Simulation summary

Formula  Space group  System  Theory  Calculated bandgap [eV]  observed
Au₂InSb  Pmmn, No. 59  (100) slab, 6.5-Å-thick slab  DFT-LDA  0.00  -
Cd2HgS2Te  I-4m2  (100) surface, 10.8 Å film  hybrid DFT (HSE06)  1.51  -
CoCu₃Ni₂Rh  P2₁/m, No. 11  -  BEEF-vdW  0.00  -
Ag₅CaLa₄  P4/mmm, No. 123  (110) slab, 7.8-Å-thick slab  hybrid DFT (HSE06)  0.00  -
ordered In₀.₄Ga₀.₄Al₀.₂As  I-4m2, No. 119  (100) slab, 6.2-Å-thick slab  hybrid DFT (HSE06)  0.72  -
GaIn₂P₂Sb  Cm, No. 8  (010) slab, 4.2-Å-thick slab  GW (G₀W₀@PBEsol)  2.73  -
C₄Mo₂SiTi  P3m1, No. 156  -  DFT (PBEsol)  0.00  -
In3Ga2As5  C2  -  DFT (PBEsol)  0.00  -
Ag₆CaSr₂  P6/mmm, No. 191  (10-10) slab, 21.2-Å-thick slab  DFT (r2SCAN)  0.00  -
Ga₂Pd₉Ta  I4/mmm, No. 139  -  HSE03  0.00  -
Mo₂Pd₃  I4/mmm, No. 139  (110) slab, 7.7-Å-thick slab  DFT (PBEsol)  0.00  -
BiInS₂  Cm, No. 8  -  hybrid DFT (HSE06)  0.97  -
BiPt₂Sn  P-6m2, No. 187  (11-20) slab, 10.6-Å-thick slab  HSE12s  0.00  -
O₆ScY₃  R-3, No. 148  -  hybrid DFT (HSE06)  6.20  -
N₂TiZr₂  C2/m, No. 12  -  DFT (r2SCAN)  0.00  -
BaGa  P6₃/mmc, No. 194  (11-20) slab, 16.8-Å-thick slab  HSEsol  0.00  -
Au₃Ca₄Rh  R-3m, No. 166  -  DFT (PBEsol)  0.00  -
Al₂NiTi  -  thin (001)-oriented layer, thickness: approx. 12 Å, indexing: ordered cell  DFT-LDA  0.00  -
Ir₅MgMo₄  P4/mmm, No. 123  (110) slab, 5.9-Å-thick slab  hybrid DFT (HSE06)  0.00  -
Ca₂SrZn₂  -  thin (100)-oriented layer, slab thickness of about 9 Å, indexed in the ordered cell, Ca atoms nearest the surface replaced with Ba  hybrid DFT (HSE06)  0.00  -
delafossite ScCuO2  R-3m  -  hybrid DFT (HSE06)  3.66  optical gap 3.88 eV (3-layer polytype, powder, UV-vis absorption spectra)
AgF₅Zn₂  Cmcm, No. 63  -  N12-SX  3.28  -
WPt5  R32  (10-10) surface, 4.2 Å film  hybrid DFT (HSE06)  0.00  -
Ni₃Rh  Pm-3m, No. 221  (111) slab, 8.2-Å-thick slab  HSEsol  0.00  -
In2AlPAs2  P-3m1  (10-10) surface, 6.7 Å film  mTASK  0.19  -
AgY₃Zn₂  P4/mmm, No. 123  (101) slab, 6.7-Å-thick slab  MS-B86bl  0.00  -
CaNi₂  P6₃/mmc, No. 194  -  hybrid DFT (HSE06)  0.00  CaNi2 (Fd-3m): band gap 0 eV (a metal, no gap)
Al₄CoCu₂  C2/m, No. 12  -  r2SCAN+rVV10  0.00  -
AuLaYZn  P4mm, No. 99  (110) slab, 7.7-Å-thick slab  hybrid DFT (HSE06)  0.00  -
MgS₂  Pa-3, No. 205  -  TPSS  2.66  -
Nb₃Si₂  P4/mbm, No. 127  (100) slab, 13.4-Å-thick slab  hybrid DFT (HSE06)  0.00  -
In4GeS3  I4/mmm  (100) surface, 11.2 Å film  DFT (PBEsol)  0.00  -